First-principles data

[DFT-PBEsol] Cd5SeTe4 [R3m]: hole mass (harmonic mean over directions) = 0.122 m_e
[DFT-r2SCAN] Sr3In3Si2TaO14 [P321, No. 150]: hole mass (harmonic mean over directions) = 4.015 m_e
[DFT-PBEsol] ZrHfSiO6 [P2], +4.5% uniaxial strain along [010] (remark: doubtful): hole mass (harmonic mean over directions) = 2.323 m_e
[rev-vdW-DF2] WBiI [P-6m2]: density = 11.29 g/cm³, mean distance to the nearest neighbour = 2.867 Å, lattice constant a = 3.390 Å, lattice constant c = 15.36 Å, mean distance from the Bi site to its 3 nearest neighbours = 2.903 Å
[DFT-PBEsol] Nb3CN2 [C2/m], -1.5% biaxial strain in the (001) plane: density of states within about 0.4 eV of the Fermi level = 0.418 states/eV per atom, energy relative to the unstrained cell = 9.637 meV/atom, mean in-plane stress, positive in tension = -9.193 GPa
[DFT-PBEsol] AgIn2 [I4/mmm, No. 139], initial space group I4/mmm (remark: doubtful: it includes the strain energy of another functional's geometry): formation energy = 0.0 eV per atom
[PET-OMat-S (machine-learned potential)] IrRhAl2 [P4/mmm, No. 123], +1% (001) biaxial strain: lowest optical phonon at the zone centre (negative if imaginary) = 117.1 cm⁻¹
[AM05] tetragonal ZrO2, +4.5% [001]/[100] shear strain (remark: doubtful): hole mass (harmonic mean over directions) = 1.645 m_e
[DFT-PBE] fcc Ir, at a pressure of 10 GPa: volume = 14 Å³ per atom; vs measured: Ir (Fm-3m) at ambient pressure: volume = 14.15 Å³/atom (diffraction)
[SevenNet-l3i5 (machine-learned potential)] WMoAl4 [F222, No. 22]: volume = 16 Å³ per atom
[DFT-PBE] InGa3SbAs3 [Pmm2]: volume = 27 Å³ per atom
[PBE+D3(BJ)] In3GaTe2Se2 [P3m1], -0.8% uniaxial strain along [11-20]: lattice constant a = 4.117 Å, lattice constant c = 16.95 Å, density = 5.547 g/cm³, mean distance to the nearest neighbour = 2.706 Å, shortest distance from Se to its first shell of neighbours = 2.580 Å, longest distance from Se to its first shell of neighbours = 2.680 Å
[HSE06@PBE] SnO [Pmn2_1, No. 31], +5.4% [001]/[100] shear strain: theoretical band gap = 2.0 eV; vs measured: unstrained SnO (P4/nmm): band gap = 0.7 eV (indirect, optical absorption)
[PBE+D3(BJ)] Mo2SSe3 [P-6m2, No. 187]: lattice constant a = 3.244 Å, lattice constant c = 25.13 Å, density = 6.684 g/cm³, mean distance to the nearest neighbour = 2.496 Å
[DFT-r2SCAN] Zr3MoSi4 [Pm, No. 6], in the Ti3MoSi4 lattice: density of states within about 0.2 eV of the Fermi level = 0.433 states/eV per atom
[MACE-MPA-0+D3(BJ) (machine-learned potential)] HfSnS2Se2 [P3m1], at 4 GPa: lowest optical phonon at the zone centre (negative if imaginary) = 33.39 cm⁻¹